Calculated properties

rhombohedral perovskite LaCrO3, -3% equibiaxial strain in (10-10); CHGNet 0.3.0 (machine-learned potential); volume per atom: 11.9 Å^3/atom; vs measured: unstrained LaCrO3 (R-3c): volume 11.79 Å³/atom (diffraction)
tetragonal Fr2AsOF5 (I4mm), under uniaxial strain of -2.4% in the [110] direction, other dimensions fixed; HSE06; calculated electronic band gap: 5.20 eV
Ba2GeO4 (I4/mmm); MACE-MPA-0 (machine-learned potential); volume per atom: 15.4 Å^3/atom
hexagonal Ca3Ta2O3Se4 (P63); PBEsol; heat of formation: -2.01 eV atom⁻¹
trigonal strontium lead magnesium hydride (SrPbMgH6) (P3m1), constrained to the BaSrMgH6 lattice; N12; bulk modulus: 22 GPa
urea phase IV (CH4N2O), at 0.5 GPa; PET-MAD-S 1.6+D3(BJ) (machine-learned potential) (remark: doubtful: it relaxed to a cell whose proportions differ from the given one's by over 8%; without LO-TO splitting); highest Γ-point phonon frequency: 3606 cm-1
Au3BiTe4 (I4/mmm); HSE06 (remark: doubtful: it includes the strain energy of another functional's geometry); heat of formation: 0.02 eV atom⁻¹
TlF (Cmcm); M05-2X; calculated minimum direct energy gap: 5.072 eV